DFT results

TiO2(B) (space group C2/m), +0.75% uniaxial strain along [010]; Buckingham (force field); E(ε) − E(0): 0.615 meV per atom; uniaxial stress σ (positive in tension): 2.181 GPa
molybdenum (space group Im$\bar{3}$m, cubic); SCAN; electronic density of states at the Fermi level N(E$_F$): 0.534 states/eV per atom; average electron speed at the Fermi level: 8.528 10⁵ m/s; G$_H$: 130.0 GPa; VRH Young's modulus: 336.4 GPa; elastic constant C$_{11}$: 496.0 GPa; elastic constant C$_{12}$: 159.7 GPa; vs lab value: shear modulus = 120 GPa (polycrystal, arc-cast), Young's modulus = 324 GPa (bcc), C11 = 460 GPa (bcc, single crystal, 298 K), C12 = 176 GPa (bcc, single crystal, 298 K)
NaLaVO4 (space group I4mm), +3.6% shear strain between [001] and [100]; vdW-DF-C09; density of states within about 0.2 eV of the Fermi energy: 0.494 states/eV per atom; spin polarisation in the vicinity of the Fermi level: 86.30 %; largest atomic spin magnetic moment: 0.662 μ_B
ScRe$_2$SiC (space group Cmcm, orthorhombic), same cell size and shape as YRe$_2$SiC; rSCAN; density of states within about 0.2 eV of the Fermi energy: 0.464 states/eV per atom
EuAu$_2$Al$_2$ (space group P4/nmm, tetragonal); PBE+U; formation energy per atom: -0.66 eV/atom
CoNi (space group Pm$\bar{3}$m, cubic); LDA (VWN); magnetization M: 1.11 μB per atom; vs lab value: Co0.5Ni0.5 (alloy, Fm-3m): saturation moment per atom = 1.14 μB
ReZn (space group Pm$\bar{3}$m, cubic), same cell size and shape as MnZn; DFT-PBEsol; mean nearest-neighbour distance: 2.547 angstrom; mean distance d$_{avg}$ of the 8 nearest atoms from the Re site: 2.547 angstrom
LaScAl2O6 (space group R32); WC; V/N: 10.3 Å³/atom
WMo$_3$ (space group C2/m, monoclinic), ordered, space group Immm; DFT-PBEsol; V/N: 15.4 Å³/atom
4H-zinc sulfide (space group P6$_3$mc, hexagonal); DFT-HSE06; calculated min. direct gap: 3.280 eV; vs lab value: band gap = 3.85 eV (4H)
Ga$_3$AlN$_3$P (space group P3m1, trigonal); DFT (LDA); formation energy per atom: -0.62 eV/atom
rhombohedral antimony (space group R$\bar{3}$m, rhombohedral); DFT-PBEsol; V/N: 29.6 Å³/atom; vs lab value: volume = 30.21 Å³/atom (299 K, diffraction)
MgZrTa$_2$O$_8$ (space group Cm, monoclinic); DFT-PBE; ρ$_{calc}$: 6.445 g/cm3; mean nearest-neighbour distance: 1.954 angstrom; lattice constant a: 15.92 angstrom; length of lattice vector b: 3.736 angstrom; c: 5.251 angstrom; conventional unit-cell parameter β: 92.47 °
ZrPtS4, sheet, +1% uniaxial strain in its plane, at right angles to a shortest lattice vector; GFN1-xTB (tight binding); E(ε) − E(0): 0.384 meV per atom; 2D uniaxial stress σ (positive in tension): 0.354 N/m
RuCoNiSi$_6$ (space group P3m1, trigonal), (0001) plane strained biaxially by -0.75%; DFT-PBEsol; density of states within about 0.2 eV of the Fermi energy: 0.338 states/eV per atom
FeCoPtNi (space group Pmm2, orthorhombic), -0.8% uniaxial strain parallel to [010]; vdW-DF-C09; V/N: 12.0 Å³/atom
RhCo (space group R-3m); DFT-PBE; density of states within about 0.4 eV of the Fermi energy: 1.453 states/eV per atom; largest atomic spin magnetic moment: 1.736 μ_B
SnZrO3 (space group Pm-3m); DFT (LDA); elastic constant C$_{44}$: 57.20 GPa; Hill-averaged Poisson ratio: 0.307; longitudinal wave speed c$_L$ in a polycrystal: 6.806 km/s; transverse sound velocity v$_t$ of the polycrystalline aggregate: 3.591 km/s; Debye temperature derived from elastic moduli: 498.4 K
CsIF$_2$ (space group R$\bar{3}$m, rhombohedral); DFT-r2SCAN; calculated VBM–CBM gap: 2.96 eV
HfPtS$_2$Se$_2$ (space group Pm, monoclinic); GW (G0W0 from PBE); calculated VBM–CBM gap: 1.09 eV
Pb$_2$SSe, free-standing 2D crystal; RPBE (remark: doubtful); VBM depth below vacuum: 4.30 eV
Nb3Mo2CN4 (space group Amm2), -0.75% biaxial strain in the (001) plane; WC; density of states within about 0.2 eV of the Fermi energy: 0.206 states/eV per atom; E(ε) − E(0): 3.011 meV per atom; avg. in-plane stress (+ = tension): -6.225 GPa
Ge$_3$Si$_5$ (space group P3m1, trigonal), shear strain of +3.6% between the [1$\bar{1}$00] and [11$\bar{2}$0] directions; GFN1-xTB (tight binding); E(ε) − E(0): 4.006 meV per atom; shearing stress (τ): 1.510 GPa
KYAg8 (space group C2/m), -4.5% biaxial strain in the (001) plane; MACE-MPA-0 (machine-learned potential); V/N: 23.0 Å³/atom